Computed values

crystal & space group & system & theory & result & measured \\
\hline
orthorhombic tridymite (SiO$_2$) & C222$_1$ & (110) facet, 4.4 Å film & DFT (PBE) & calculated smallest direct gap 5.891 eV & bulk SiO2 (P42/mnm): optical gap = 8.75 eV (single crystal, 290 K, optical absorption threshold) \\
SD-Li$_2$PNO$_2$ & - & Si$_\text{P}$ center, 1 in 6 & DFT (PBEsol) & lattice constant a 9.056 Å; lattice constant b 5.408 Å; lattice constant c 4.750 Å; mean distance from the doped site to its 4 nearest neighbours 1.678 Å; change in volume per atom 1.462 % & - \\